Simulation summary

When In$_{3}$Ga$_{2}$P$_{2}$Sb$_{3}$ (space group R3m) is calculated with SOGGA, the volume per atom is 28.2 A^3/atom.

We ran r²SCAN+rVV10 on TiS3 (space group Cmcm) (+0.75% biaxial strain in the (010) plane) and found that its volume per atom is 19.1 A^3/atom. As measured, unstrained TiS3 (P21/m) has a volume of 18.12 Å³/atom (293 K, diffraction).

When Ga3Al5P8 (space group R3m) is calculated with DFT-PBEsol, the formation energy per atom is -0.51 eV atom⁻¹.

We ran SevenNet-l3i5 (machine-learned potential) on YNi6P4 (space group P-6m2) and found that its lowest Γ-point phonon frequency excluding acoustic modes (imaginary reported as negative) is 58.05 1/cm.

When Ga$_{3}$AlPBi$_{2}$As (space group Pmm2) is calculated with DFT-r2SCAN, the calculated density is 5.978 g/cm^3, the average distance from each atom to its closest neighbor is 2.518 Å, the lattice constant a is 4.194 Å, the unit cell dimension b is 8.395 Å, the unit-cell parameter c is 5.995 Å and the average distance between As and its 4 nearest neighbours is 2.520 Å.

We ran DFT-r2SCAN on ScPO4 (space group P2/c) (remark: without LO-TO splitting) and found that its highest optical phonon frequency at Γ is 925 1/cm.

We ran rVV10 on MgTl$_{2}$Se$_{4}$ (space group R$\bar{3}$m) and found that its lowest Γ-point phonon frequency excluding acoustic modes (imaginary reported as negative) is 19.40 1/cm.

We ran DFT-PBEsol on ScZnSn (space group Cmcm) and found that its volume per atom is 19.3 A^3/atom.

When Mg$_{2}$Y$_{2}$CuAu$_{3}$ (space group I4mm) is calculated with TM, the N(E) within ~0.2 eV of E$_{F}$ is 0.533 states/eV per atom.

We ran DFT-r2SCAN on In$_{6}$AlAs$_{6}$Sb (space group R3m) (remark: without LO-TO splitting) and found that its highest optical phonon frequency at Γ is 355 1/cm.

When Ca$_{6}$ZrSe$_{8}$ (space group Fm$\bar{3}$m) ((001)-plane biaxial strain: -0.75%) is calculated with DFT-HSE06, the lowest Γ-point phonon frequency excluding acoustic modes (imaginary reported as negative) is 75.50 1/cm.

We ran DFT-HSE06 on Ti2GaO (space group R3m) and found that its N(E) within ~0.2 eV of E$_{F}$ is 0.520 states/eV per atom and its Fermi velocity averaged over the Fermi surface is 2.788 10⁵ m/s.